Simulation summary

r²SCAN+D3(BJ) run on NbMoS4 (Cm), free-standing 2D crystal, 1-layer-thick film finished: density of states within about 0.2 eV of the Fermi energy = 0.450 states/eV per atom
PBE run on nickel selenide (NiSe) (R3m), (11-20) face, film thickness 19.7 Å (remark: doubtful: it includes the strain energy of another functional's geometry) finished: E_surf = 0.46 J/m^2
PET-OMat-S (machine-learned potential) run on HfTa2Mo3C6 (Pm) finished: enthalpy of formation = -0.35 eV atom⁻¹
PBE0@PBE run on 2H-WSSe (P63mc) finished: computed largest spacing between adjacent energy levels near the Fermi level = 2.101 eV, computed ε(lowest unoccupied) − ε(highest occupied) = 2.101 eV; vs experiment: WSSe (P3m1): optical gap = 1.84 eV (film, 1 layer, photoluminescence band centre)
PBEsol run on SnGeSc2In2Se8 (C222) finished: average bond length from Sn to its 6 closest atoms = 2.825 Å
MACE-MPA-0 (machine-learned potential) run on TaNb (Pm-3m) finished: bulk elastic modulus = 174 GPa
HSE06@PBE run on HfZrS3Se (P3m1) finished: computed largest spacing between adjacent energy levels near the Fermi level = 1.412 eV, computed ε(lowest unoccupied) − ε(highest occupied) = 1.412 eV
GFN1-xTB (tight binding) run on HfGeSi4N8 (Pm) finished: bulk elastic modulus = 126 GPa
PET-MAD-S 1.6 (machine-learned potential) run on Hf5ZrN4 (Pm) finished: bulk elastic modulus = 182 GPa
revPBE run on (001)-oriented rock salt titanium carbide surface (Fm-3m), film thickness 8.6 Å finished: density of states within about 0.2 eV of the Fermi energy = 0.177 states/eV per atom
PBE run on (11-20)-oriented CoAuIn2Al2 surface (R-3m), film thickness 8.4 Å (remark: doubtful) finished: density of states within about 0.2 eV of the Fermi energy = 0.632 states/eV per atom
HSE06 run on HfZrS4 (C2/m), sheet, 3 layers finished: computed Eg = 1.94 eV
PBEsol run on (11-20)-oriented InAlN2 surface (P3m1), film thickness 8.3 Å finished: ionization potential = 5.33 eV
PBE run on aluminum (Al), (111) face, film thickness 11.7 Å finished: workfunction = 4.09 eV; vs experiment: work function = 4.3 eV (single crystal, (111) face)
rev-vdW-DF2 run on SnGeSeTe (Pm), free-standing 2D crystal, 1-layer-thick film (remark: doubtful) finished: electron affinity (EA) = 3.51 eV
LDA run on Li (Cmcm) finished: density of states within about 0.4 eV of the Fermi energy = 0.463 states/eV per atom
PBEsol run on BaSrNb2O6 (P4/mmm), neutral missing oxygen atom (4-fold site), 30 atoms per supercell, pure elements as reference (remark: doubtful: it includes the strain energy of another functional's geometry) finished: formation enthalpy = 6.48 eV
PBEsol run on (11-20)-oriented MgCdTe2 surface (P3m1), film thickness 6.9 Å finished: E_surf = 0.31 J/m^2
LDA run on In2SeS (R3m) finished: harmonic average of the effective mass of holes over crystal directions = 0.110 m_0
PET-OMAD-S (machine-learned potential) run on NbWO4 (I-4m2) finished: elastic stiffness coefficient c44 = 9.95 GPa
PBEsol run on SnSiGe2 (R3m), (11-20) surface, 6.2 Å film, hydrogen-capped finished: computed Eg = 1.25 eV
HSE06 run on 2H-tin disulfide (P-3m1), free-standing 2D crystal, N = 4 layers finished: computed minimum direct energy gap = 2.508 eV; vs experiment: bulk SnS2 (CdI2 type (C6), P-3m1): smallest direct gap = 2.88 eV (direct transition, optical absorption)
PW91 run on MgEu (Pm-3m) (remark: doubtful) finished: density of states within about 0.2 eV of the Fermi energy = 1.452 states/eV per atom, spin polarization near the Fermi level = 51.05 %
r²SCAN+rVV10 run on MgCdHg3S5 (Imm2), silver atom occupying a mercury lattice site (site 3 of 3), with 16.7% silver (remark: doubtful: the moment doesn't fit the electron count, so bands are partly filled on this k-mesh) finished: net spin magnetization integrated over the cell = 0.569 μ_B, highest spin magnetic moment among all atomic sites = 0.104 μ_B